Computed values

Within DFT-PBE, ZrSiN2O in Cc (on the lattice of GeSiN2O) is found to have a calculated direct band gap of 3.244 eV.
4H-CdI2 in P63mc was studied in rVV10, where its calculated direct band gap equals 2.056 eV. In experiments on it, the smallest direct gap is 3.8 eV (at an unstated temperature, by optical reflectivity, on a single crystal).
GeHf5N8 in I-4 was studied in DFT-HSE06, where its calculated direct band gap equals 2.561 eV.
CsPbBr2I in P4/mmm (+1.6% biaxial strain in the (100) plane) was studied in DFT (LDA), where its calculated direct band gap equals 1.276 eV.
LaCuOSe in P4/nmm (-0.5% biaxial strain in the (110) plane) was studied in AM05, where its calculated direct band gap equals 1.671 eV. In experiments on unstrained LaCuOSe (P4/nmm), the band gap is 2.8 eV (powder, diffuse reflectance absorption edge).
6H-SiC (started as P63mc (form 2)) was studied in HSE06@PBE, where its calculated direct band gap equals 4.160 eV. As measured, SiC (3C, F-43m) has a smallest direct gap of 6.0 eV (298 K).
Within HSEsol, SnZrS4 in P-3m1 is found to have a calculated direct band gap of 2.280 eV.
Within DFT-HSE06, Ba2ZrTiO6 in Amm2 (+3% biaxial strain in the (001) plane, other dimensions held) is found to have a calculated direct band gap of 4.619 eV.
CdZnSSe in P3m1 was studied in mBJ, where its calculated direct band gap equals 2.103 eV. Experiment gives Cd0.5Zn0.5S0.5Se0.5 (wurtzite, P63mc) a band gap of 2.45 eV (film, 300 K, optical transmission).
Within revPBE+D3(BJ), AuGaI4 in C2/m (at 3 GPa) is found to have a calculated direct band gap of 0.442 eV.
Within GW (G₀W₀@PBE), SrAl2TiO6 in R32 (at 7.5 GPa) is found to have a calculated direct band gap of 3.461 eV.
PbSn4Te5 in I4/mmm was studied in PW91 (remark: doubtful: the gap is so narrow that the bands may be crossed or inverted), where its calculated direct band gap equals 0.021 eV.